Within r²SCAN, MoTa₂H₂ (space group C2/c, #15) is found to have a ΔEf of -0.16 eV/atom. SnGaLiS₄ (space group I4̄, #82) was studied in r²SCAN+rVV10, where its pressure derivative of the average refractive index (dn/dP) equals 29.99 10⁻³ per GPa, its maximum stress-optic constant C equals 34.94 per TPa, its maximum M2 (longitudinal acoustic mode) equals 31.57 10⁻¹⁵ s³/kg and its maximum Brillouin figure of merit n⁷p²/(ρv) equals 917 10⁻⁹ m² s/kg. Within r²SCAN+rVV10, AgNaAs₂Te₄ (space group C2/m, #12) is found to have a magnetic moment per atom of 0.00 μB/atom. GeF₂ (space group P2₁2₁2₁, #19) was studied in r²SCAN, where its ΔEf equals -2.18 eV/atom. In the lab, GeF2 (P212121) shows a formation enthalpy of -157.3 kcal/mol (single crystal, 298 K, fluorine bomb calorimetry). Within r²SCAN, MoBiLuO₆ (space group Pca2₁, #29) is found to have a lowest eigenvalue of the piezoelectric strain tensor d_3jk (field along polar axis 3) of 2.2 pC/N, a max. thickness-shear k² of 15.3 %, a highest e31,f of a substrate-clamped film of 0.88 C m⁻² and a highest thin-film figure of merit for energy harvesting (e31,f²/ε) of 3.5 GPa. Within r²SCAN+rVV10, Co₃LuB₂ (space group P6/mmm, #191) is found to have a mean atomic volume of 10.4 Å3/atom. In experiments on it, the volume is 10.77 Å³/atom (diffraction). LuRuCH (space group Pmmm) was studied in r²SCAN, where its magnetic moment per atom equals 0.00 μB/atom. Within r²SCAN, SnCuTlS₃ (space group Cmcm, #63) is found to have a magnetic moment per atom of 0.00 μB/atom. Within r²SCAN, Au₂BaH₄ (space group P3̄m1, #164) is found to have a calculated VBM–CBM gap of 0.00 eV. Within r²SCAN, for the best-conducting or the mean polarisation, TiYGe (space group P4/nmm, #129) is found to have a ħω_p of the lowest plasmon (most conductive polarisation or polarisation average) of 15.46 eV. MoO₃ (space group R3c, #161) was studied in r²SCAN+rVV10, where its theoretical density equals 4.66 g/cc, its signed distance to the hull of all other phases (positive above) equals 16 meV per atom and its cohesive energy (E_coh) equals 5.72 eV/atom. As measured, MoO3 (Pnma) has a density of 4.7 g/cm³ (given as relative density). As measured, MoO3 (orthorhombic, Pnma) has a cohesive energy of 2136 kJ/mol (atomization energy at 0 K). Within r²SCAN, TeS (space group P3₂21, #154) is found to have a mean atomic volume of 31.0 Å3/atom. Re3SnAs6 (space group R-3m) was studied in r²SCAN, of the electrons alone, at long wavelengths, where its optical birefringence equals 0.011 and its refractive index (RI) equals 4.876. double perovskite NbScCa₂O₆ was studied in r²SCAN, where its ε∞ equals 4.54, its minimum optical phonon frequency at q = 0 equals 109 1/cm, its highest Γ-point phonon frequency including LO–TO splitting equals 793 1/cm and its average polar-mode frequency ⟨ω⟩ equals 188 1/cm. anti-Ruddlesden-Popper Sr4P2O (space group I4/mmm) was studied in r²SCAN+rVV10, where its static dielectric constant ε0 equals 32.1. Within r²SCAN, InRbCs₂F₆ (space group Fm3̄m, #225) is found to have a calculated VBM–CBM gap of 6.35 eV.